Within PBE+D3(BJ), TaWSe4 in P-6m2 is found to have a lowest q = 0 optical phonon frequency ν_opt (minus sign if imaginary) of 24.52 cm-1.

Within HSE06 hybrid DFT, an ultrathin sheet of TiHfS2Se2 (uniaxial strain of +1% parallel to the shortest primitive vector) is found to have a computed band gap of 0.9 eV.

Within GGA-PBEsol, CuAgI2 in P3m1 is found to have a density of 5.895 g/cm³, an average nearest-neighbour interatomic distance of 2.642 Å, a cell length a of 4.341 Å, a unit-cell parameter c of 7.338 Å and a ⟨d⟩ from the I site to its 4 NNs of 2.697 Å.

Al2Ta3Ti3C4 in P3m1 was studied in GGA-PBE, where its formation energy equals -0.7 eV atom⁻¹.

SnAg in P4/mmm was studied in GGA-PBEsol, where its computed band gap equals 0.0 eV.

MgScSe2I in P2/m was studied in GGA-PBEsol, where its ⟨d⟩ from the Sc site to its 4 NNs equals 2.630 Å.

Within GGA-PBEsol, ordered Ta0.75Nb0.25Ni2 in P3m1 is found to have a density of states within about 0.4 eV of the Fermi energy of 1.261 states/eV per atom.

Within GGA-PBE, ZrNb2 in Fmmm is found to have a D(EF) of 1.597 states/eV per atom and a mean carrier speed at the Fermi energy of 3.991 10⁵ m/s.

Within GFN1-xTB (tight binding), SnSi4 in R3m (+1.5% biaxial strain in the (0001) plane) is found to have an elastic strain energy of 4.769 meV atom⁻¹ and an average in-plane normal stress (+ tensile, − compressive) of 2.088 GPa.

Experimentally, Ba2CaWO6 (I4/m) has a band gap of 3.6 eV (powder, diffuse reflectance). Within HSE06@PBE, Ba2CaWO6 in I4/m is found to have a computed band gap of 4.7 eV.

AgLi4F5 in C2/m (under biaxial strain of -1.5% in the (001) plane) was studied in GGA-PBE, where its me* equals 1.05 m0.

Within HSE06@PBE, GeSi2O6 in C2 (under biaxial strain of +0.8% in the (100) plane) is found to have a computed lowest direct band-gap energy E_dir of 6.862 eV.

Sn2Ge3SiN8 in Cm (-2.4% uniaxial strain parallel to [001]) was studied in GGA-PBEsol, where its mean atomic volume equals 11 Å^3/atom.

Within SevenNet-l3i5 (machine-learned potential), PdFePtNi in Pmmm is found to have a bulk modulus B0 of 172 GPa.

K2OsCl4Br2 in Imm2 was studied in GGA-PBEsol, where its mean atomic volume equals 27 Å^3/atom.

Within LAK, ordered Ti0.75Hf0.25 in P6_3/mmc is found to have a density of states within about 0.2 eV of the Fermi energy of 0.811 states/eV per atom.

WNbO4 in Cmmm (under biaxial strain of -1.2% in the (001) plane) was studied in PET-MAD-S 1.6 (machine-learned potential), where its mean atomic volume equals 11 Å^3/atom.

NbTiSi2 in R-3m was studied in PET-MAD-S 1.6 (machine-learned potential), where its mean atomic volume equals 16 Å^3/atom.

Within rVV10, Cd3Ge2MgO6 in P4mm (at the lattice parameters of Cd3Sn2MgO6) (remark: doubtful) is found to have a density of states within about 0.4 eV of the Fermi energy of 0.113 states/eV per atom.

Within SevenNet-l3i5 (machine-learned potential), NaLaTi2O6 in P4/mmm (+3.6% shear strain between [100] and [001]) is found to have an elastic strain energy of 3.707 meV atom⁻¹ and a τ of 2.756 GPa.

Within r2SCAN meta-GGA, Nb6CN2 in P-3m1 is found to have a cell length a of 3.130 Å, a unit-cell parameter c of 14.65 Å, a density of 7.980 g/cm³, an average nearest-neighbour interatomic distance of 2.178 Å, a d_min(N–first shell) of 2.169 Å and a maximum first-shell bond length around nitrogen of 2.175 Å.

Experimentally, MgI2 (P-3m1) has a volume of 34.18 Å³/atom (150 K, diffraction). CdI2-type magnesium diiodide was studied in CHGNet 0.3.0+D3(BJ) (machine-learned potential), where its mean atomic volume equals 33 Å^3/atom.

In experiments on unstrained AlSb (zincblende, F-43m), the smallest direct gap is 2.32 eV (77 K, optical). wurtzite AlSb in P63mc (-0.5% biaxial strain in the (0001) plane) was studied in GGA-PBE, where its computed lowest direct band-gap energy E_dir equals 1.003 eV.

ScBiSTe2 in R3m was studied in PBE+D3(BJ), where its computed lowest direct band-gap energy E_dir equals 0.566 eV.